When K2Na2OI2 (I4/mmm) is calculated with r2SCAN, the volume per atom is 30.9 A^3/atom.
When scandium tantalate (I-4m2, No. 119) (-3% uniaxial deformation along [100]) is calculated with PBEsol, the calculated bandgap is 2.79 eV.
When PdPtGeSi (Pm) is calculated with AM05, the near-Fermi-level density of states (DOS, window half-width ≈ 0.2 eV) is 0.256 states/eV per atom.
Experimentally, La2O3 (C-form, Ia-3) has an optical gap of 5.6 eV (film, onset of strong absorption, UV absorption edge). When hexagonal lanthanum oxide (P-3m1, No. 164) (biaxial ε_∥ = -2%, (0001) plane) is calculated with GW (G0W0@PBE), the calculated E_g^dir is 5.308 eV.
We ran HSE06 on PrBi2O4I (P4/mmm, No. 123) (+1% uniaxial deformation along [100]) and found that its net magnetic moment μ is 0.25 μ_B/atom.
In the lab, CuAsSe2 (phase not stated) shows a formation enthalpy of -73.8 kJ/mol (298 K, EMF). We ran PBEsol on CuAsSe2 (R3m) (remark: doubtful: it includes the strain energy of another functional's geometry) and found that its ΔH_f is 0.02 eV atom⁻¹.
We ran rigid-ion Morse (force field) on Cu2ZnSnO4 (P-3m1, No. 164) (biaxial ε_∥ = -2.4%, (0001) plane) and found that its volume per atom is 12.6 A^3/atom.
Experimentally, RuGa (Pm-3m) has a formation enthalpy of -70.8 kJ/mol (give or take 0.024, by direct synthesis calorimetry). When CsCl-type RuGa is calculated with PBE, the ΔH_f is -0.26 eV atom⁻¹.
When CdV2O6 (C2/m) is calculated with PBE (remark: doubtful), the orientationally averaged effective hole mass (harmonic average) is 3.863 m0.
In the lab, unstrained SiO2 (P41212) shows a volume of 14.27 Å³/atom (296 K, diffraction). When alpha-cristobalite SiO2 (P41212) (-0.5% uniaxial strain along [001]) is calculated with PBE, the volume per atom is 15.3 A^3/atom.
We ran PBEsol on an atomically thin sheet of HfSnS2Se2 (uniaxial strain ε_xx = +0.5%, x ∥ shortest lattice vector) and found that its E_strained − E_unstrained is 0.152 meV atom⁻¹ and its uniaxial membrane stress (negative in compression) is 0.327 N/m.
When WMo7N8 (P3m1, No. 156) (biaxial ε_∥ = +1%, (0001) plane) is calculated with PBEsol, the volume per atom is 10.0 A^3/atom.
When NiAs-type SnCu (P63/mmc) (-3% uniaxial strain along [0001]) is calculated with PBEsol, the mean lateral strain ε_lat is 0.751 %.
When Mg4ZrTiO8 (C2/m, No. 12) is calculated with WC (remark: doubtful: it includes the strain energy of another functional's geometry), the ΔH_f is -3.13 eV atom⁻¹.
In the lab, SiC (24-layer polytype, R3m) shows a volume of 10.37 Å³/atom (diffraction). We ran rev-vdW-DF2 on SiC (P63/mmc) and found that its volume per atom is 14.5 A^3/atom.
We ran PBE on an atomically thin sheet of antimony trisulfide and found that its EA is 4.27 eV.
When unstrained RbF (Fm-3m) is measured, the band gap is 10.4 eV. We ran HSE06@PBE on rock-salt RbF (Fm-3m) (-3% biaxial strain in the (110) plane) and found that its calculated E_g^dir is 7.741 eV.
We ran r2SCAN on ScAlIn2O6 (R3) (-4.5% uniaxial strain along [0001]) and found that its calculated bandgap is 3.21 eV.
When Hf3NbO8 (P2/m, No. 10) is calculated with MACE-MPA-0 (machine-learned potential) (remark: without LO-TO splitting), the highest-frequency Γ mode without LO–TO splitting is 721 cm-1.
We ran r2SCAN on Y2Sc5GaN8 (P4/mmm) and found that its elastic Debye temperature θ_D is 757.1 K.
We ran SevenNet-0 (machine-learned potential) on Ba2ZrRuO6 (P4/mmm) (remark: not the ground state) and found that its volume per atom is 14.5 A^3/atom.
In experiments on ZnTe (P63mc), the band gap is 2.3 eV (nanostructure, micro-photoluminescence of single nanowires at room temperature). We ran PBEsol on wurtzite zinc telluride and found that its calculated E_g^dir is 1.000 eV.
When MgCdIn4S8 (F-43m) is calculated with PET-OMAD-S (machine-learned potential), the ΔH_f is -0.75 eV atom⁻¹.
When Mn3SnP4O16 (Pm, No. 6) is calculated with PBE+U, the lattice constant a is 4.992 Å, the b is 6.074 Å, the c-axis lattice parameter is 10.03 Å and the β (conventional cell) is 90.70 degrees.
When unstrained MgI2 (P-3m1) is measured, the volume is 34.18 Å³/atom (150 K, diffraction). When CdI2-type magnesium iodide (P-3m1, No. 164) (biaxial ε_∥ = +1.6%, (0001) plane) is calculated with optB88-vdW, the volume per atom is 36.0 A^3/atom.
We ran CHGNet 0.3.0 (machine-learned potential) on Ir2PdNiSi4 (Pm, No. 6) (shear strain of +1.5% between the [100] and [010] directions) and found that its E_strained − E_unstrained is -0.124 meV atom⁻¹ and its stress in shear is -0.036 GPa.
When TiMo2Co2Si3 (Cmcm, No. 63) is calculated with PBEsol, the near-Fermi-level density of states (DOS, window half-width ≈ 0.4 eV) is 0.493 states/eV per atom.
We ran PBE on Sc4InGaN6 (C2/m, No. 12) (biaxial ε_∥ = -1.5%, (001) plane) and found that its E_strained − E_unstrained is 5.664 meV atom⁻¹ and its ⟨σ_∥⟩ (tension positive) is -5.366 GPa.
As measured, FeSi (P213) has a density of 6.1 g/cm³ and a = 4.49 Å (B20, powder, mechanically alloyed, formed alongside B2 Fe(Al,Si)). When naquite (iron monosilicide) is calculated with PBEsol, the mass density is 6.517 g/cm3, the average distance from each atom to its closest neighbor is 2.261 Å, the lattice constant a is 4.406 Å and the ⟨d_NN⟩ (Fe site, 4-fold coordination) is 2.286 Å.
When an atomically thin sheet of MoSSe is calculated with HSE06@PBE, the EA is 3.42 eV.
When Mg2CdHgTe4 (Cm, No. 8) ((001) biaxial strain, ε_∥ = +1.5%, ε_⊥ = 0) is calculated with MACE-MPA-0 (machine-learned potential), the E_strained − E_unstrained is 3.732 meV atom⁻¹ and the ⟨σ_∥⟩ (tension positive) is 1.085 GPa.
We ran PBEsol on HfMn6Sn6 (P6/mmm, No. 191) (uniaxial strain ∥ [0001]: +1.5%, transverse dimensions constant) and found that its net magnetic moment μ is 0.99 μ_B/atom.